{"formula": "rhombohedral ordered ThSb0.5As0.5", "sg": "R-3m", "xc": "DFT (PBEsol)", "density [g/cm³]": 9.57, "states at Fermi level [per eV per atom]": 0.54}
{"formula": "rhombohedral ordered PbTe0.5Se0.5", "sg": "R-3m", "xc": "HSE06+D3", "calculated least direct gap [eV]": 0.80, "density [g/cm³]": 8.54, "energy above competing phases [meV/atom]": 7, "observed": "PbTe0.5Se0.5 (alloy, Fm-3m): band gap 0.3 eV (300 K, optical gap)"}
{"formula": "rhombohedral ErOBr", "sg": "R-3m", "xc": "r²SCAN+rVV10", "formation energy [eV/atom]": -3.31}
{"formula": "rhombohedral GaYS2", "sg": "R-3m", "xc": "r²SCAN+rVV10", "hole mass in the heaviest direction [mₑ]": 0.34, "holes' distance to the next band at their edge [eV]": 1.98, "electrons' least distance to the next band, among the states near their edge [eV]": 0.64, "holes' least distance to the next band, among the states near their edge [eV]": 1.88}
{"formula": "orthorhombic InLaO3", "sg": "Pnma", "xc": "r2SCAN meta-GGA", "formation energy [eV/atom]": -2.80}
{"formula": "cubic ZnCu2Zr", "sg": "Fm-3m", "xc": "r2SCAN meta-GGA", "magnetic moment [μB/atom]": 0.00}
{"formula": "hexagonal HgRb6S4", "sg": "P63mc", "xc": "r²SCAN+rVV10, an upper bound", "depth of the polar well [meV per atom]": 41.8, "barrier to reversing the polarisation [meV per atom]": 41.8}
{"formula": "orthorhombic Mg6Li2Si3", "sg": "Immm", "xc": "r2SCAN meta-GGA", "volume [Å³/atom]": 18.5}
{"formula": "orthorhombic Cu3LiO2", "sg": "Ibam", "xc": "r2SCAN meta-GGA", "magnetic moment [μB/atom]": 0.00}
{"formula": "hexagonal Nb2GeB2", "sg": "P63/mmc", "xc": "r2SCAN meta-GGA", "magnetic moment [μB/atom]": 0.00}
{"formula": "antiperovskite Mn3RhN", "sg": "Pm-3m", "xc": "r2SCAN meta-GGA", "spin polarisation of the current, negative for the minority spin [%]": 0.0, "lowest plasma frequency of any direction [eV]": 3.30, "highest plasma frequency of any direction [eV]": 3.30, "resistivity times mean free path [10⁻¹⁶ Ω m²]": 17.4, "resistivity times mean free path, along the best axis [10⁻¹⁶ Ω m²]": 17.4, "resistivity times mean free path, along the worst axis [10⁻¹⁶ Ω m²]": 17.4}
{"formula": "tetragonal Cu4La3P4O2", "sg": "I4/mmm", "xc": "r2SCAN meta-GGA", "formation energy [eV/atom]": -1.57}